DFT results

MN15 gives matlockite-type bismuth oxybromide (biaxially strained by -1.5% in the (001) plane) an absorption edge at α = 10 μm⁻¹ of 5.932 eV, a reflectivity R(λ = 589 nm) of 15.12 %, a refractive index at a wavelength of 589 nm of 2.273, an absorption index k at 589 nm of 0.000, a refractive index at a wavelength of 193 nm of 3.491 and an absorption index k at 193 nm of 0.858. In the lab, BiOBr (layered BiOBr, P4/nmm) shows a refractive index of 2.2 (nanostructure, at 1550 nm, in the basal plane, spectral ellipsometry).
r2SCAN+D3(BJ) predicts that silicon diselenide (SiSe2) (Ibam) (2 GPa) has an absorption edge at α = 10 μm⁻¹ of 3.309 eV, a reflectivity R(λ = 589 nm) of 20.80 %, a refractive index at a wavelength of 589 nm of 2.677, an absorption index k at 589 nm of 0.000, a refractive index at a wavelength of 193 nm of 3.045 and an absorption index k at 193 nm of 2.023.
r2SCAN+D4 gives xenon (Xe) (Im-3m) an absorption edge at α = 10 μm⁻¹ of 7.588 eV, a reflectivity R(λ = 589 nm) of 3.634 %, a refractive index at a wavelength of 589 nm of 1.471, an absorption index k at 589 nm of 0.000, a refractive index at a wavelength of 193 nm of 1.686 and an absorption index k at 193 nm of 0.000. Experiment gives Xe (solid, Fm-3m) a refractive index of 1.443 (at 546.1 nm, solid at the triple point).
ωB97X predicts that Cs5AuO2Te (P4/mmm) (+0.75% uniaxial deformation along [001]) has an absorption edge at α = 10 μm⁻¹ of 7.340 eV, a reflectivity R(λ = 589 nm) of 5.902 %, a refractive index at a wavelength of 589 nm of 1.642, an absorption index k at 589 nm of 0.000, a refractive index at a wavelength of 193 nm of 1.905 and an absorption index k at 193 nm of 0.002.
TASK gives NaAgC2N2 (R-3m) an absorption edge at α = 10 μm⁻¹ of 3.797 eV, a reflectivity R(λ = 589 nm) of 7.460 %, a refractive index at a wavelength of 589 nm of 1.752, an absorption index k at 589 nm of 0.000, a refractive index at a wavelength of 193 nm of 1.952 and an absorption index k at 193 nm of 0.582.
RS-DDH predicts that germane (GeH4) (C2/c) has an absorption edge at α = 10 μm⁻¹ of 4.657 eV, a reflectivity R(λ = 589 nm) of 11.34 %, a refractive index at a wavelength of 589 nm of 2.015, an absorption index k at 589 nm of 0.000, a refractive index at a wavelength of 193 nm of 1.932 and an absorption index k at 193 nm of 1.256.
r2SCAN predicts that MgGa2GeO6 (R3) has an absorption edge at α = 10 μm⁻¹ of 5.078 eV, a reflectivity R(λ = 589 nm) of 10.08 %, a refractive index at a wavelength of 589 nm of 1.930, an absorption index k at 589 nm of 0.000, a refractive index at a wavelength of 193 nm of 2.207 and an absorption index k at 193 nm of 0.304.
HSE06 predicts that K3Ag3SbAs (R3m) (3 GPa) has an absorption edge at α = 10 μm⁻¹ of 2.229 eV, a reflectivity R(λ = 589 nm) of 30.41 %, a refractive index at a wavelength of 589 nm of 3.419, an absorption index k at 589 nm of 0.354, a refractive index at a wavelength of 193 nm of 1.053 and an absorption index k at 193 nm of 1.409.
r2SCAN gives wurtzstannite CZTS (4 GPa) an absorption edge at α = 10 μm⁻¹ of 2.096 eV, a reflectivity R(λ = 589 nm) of 26.29 %, a refractive index at a wavelength of 589 nm of 3.022, an absorption index k at 589 nm of 0.474, a refractive index at a wavelength of 193 nm of 2.450 and an absorption index k at 193 nm of 1.655. In the lab, Cu2ZnSnS4 (I-4) at ambient pressure shows a refractive index of 2.694 (at 1549.8 nm, 300 K, spectroscopic ellipsometry).
r2SCAN gives As4GeS8 (F-43m) (1.5 GPa) an absorption edge at α = 10 μm⁻¹ of 1.871 eV, a reflectivity R(λ = 589 nm) of 38.46 %, a refractive index at a wavelength of 589 nm of 4.120, an absorption index k at 589 nm of 0.753, a refractive index at a wavelength of 193 nm of 1.643 and an absorption index k at 193 nm of 2.183.
PBEsol predicts that aluminum tetraoxycarbide (Al4CO4) (Cmc2_1) (+0.5% uniaxial deformation along [100]) has an absorption edge at α = 10 μm⁻¹ of 5.046 eV, a reflectivity R(λ = 589 nm) of 9.962 %, a refractive index at a wavelength of 589 nm of 1.922, an absorption index k at 589 nm of 0.000, a refractive index at a wavelength of 193 nm of 2.358 and an absorption index k at 193 nm of 0.799. Experimentally, unstrained Al4CO4 (orthorhombic) has a refractive index of 2.01 (at 589 nm, greatest principal value).
r2SCAN predicts that ordered Cd0.8Zn0.2O (R3m) (8 GPa) has an absorption edge at α = 10 μm⁻¹ of 1.871 eV, a reflectivity R(λ = 589 nm) of 13.56 %, a refractive index at a wavelength of 589 nm of 1.996, an absorption index k at 589 nm of 0.509, a refractive index at a wavelength of 193 nm of 1.856 and an absorption index k at 193 nm of 0.558.
HSE06 gives BaSF6 (C2) an absorption edge at α = 10 μm⁻¹ of 6.050 eV, a reflectivity R(λ = 589 nm) of 5.329 %, a refractive index at a wavelength of 589 nm of 1.600, an absorption index k at 589 nm of 0.000, a refractive index at a wavelength of 193 nm of 1.554 and an absorption index k at 193 nm of 1.090.
HSE06+D3 predicts that silicon tetrachloride (SiCl4) (I-43m) (0.5 GPa) has an absorption edge at α = 10 μm⁻¹ of 7.916 eV, a reflectivity R(λ = 589 nm) of 4.995 %, a refractive index at a wavelength of 589 nm of 1.576, an absorption index k at 589 nm of 0.000, a refractive index at a wavelength of 193 nm of 1.778 and an absorption index k at 193 nm of 0.000.
r2SCAN gives Mg2ZnCdO4 (P1) (Cm-type ordering) an absorption edge at α = 10 μm⁻¹ of 3.749 eV, a reflectivity R(λ = 589 nm) of 11.65 %, a refractive index at a wavelength of 589 nm of 2.036, an absorption index k at 589 nm of 0.000, a refractive index at a wavelength of 193 nm of 2.091 and an absorption index k at 193 nm of 0.668.
TASK predicts that In2Al6Sb5As3 (P3m1) ((0001) in-plane biaxial strain of -1.5%, no out-of-plane cell relaxation) has an absorption edge at α = 10 μm⁻¹ of 3.134 eV, a reflectivity R(λ = 589 nm) of 27.10 %, a refractive index at a wavelength of 589 nm of 3.171, an absorption index k at 589 nm of 0.059, a refractive index at a wavelength of 193 nm of 1.451 and an absorption index k at 193 nm of 2.693.